When MnCo3Ni (#160) is calculated with PET-OMat-S (machine-learned potential), the bulk modulus is 139 GPa.
When La2ScGaO6 (P-6m2) is calculated with SevenNet-0 (machine-learned potential), the bulk modulus is 141 GPa.
When ScBi2FeO6 (#146) is calculated with PET-OMat-S (machine-learned potential), the bulk modulus is 103 GPa.
We ran r2SCAN meta-GGA on rock-salt ScN (#225) and found that its bulk modulus is 214 GPa. When it is measured, the bulk modulus is 221 GPa (powder, synchrotron XRD in a diamond anvil cell to 53.9 GPa).
When InCu2Sb (#187) is calculated with SevenNet-0 (machine-learned potential), the bulk modulus is 75 GPa.
We ran PET-OMAD-S (machine-learned potential) on Ti4S7Se (#160) and found that its bulk modulus is 49 GPa.
We ran PET-OMat-S (machine-learned potential) on GeSi7C8 (#156) and found that its bulk modulus is 205 GPa.
When PbTiO3 (#221) (cell parameters taken from PbZrO3) is calculated with PET-OMat-S (machine-learned potential), the bulk modulus is 80 GPa. Measurements on unstrained PbTiO3 (tetragonal perovskite, P4mm) find a bulk modulus of 82.4 GPa (powder, 298 K, Birch-Murnaghan fit, K0' fixed at 4, diamond-anvil X-ray diffraction).
We ran PET-MAD-S 1.6 (machine-learned potential) on MoTi2N3 (#164) and found that its bulk modulus is 270 GPa.
When Ga3Al3P4As2 (#25) is calculated with SevenNet-l3i5 (machine-learned potential), the bulk modulus is 75 GPa.
We ran SevenNet-0+D3(BJ) (machine-learned potential) on In2Ga3AlP6 (#156) and found that its bulk modulus is 75 GPa.
We ran DFT (PBEsol) on cubic KAlO2 and found that its bulk modulus is 96 GPa.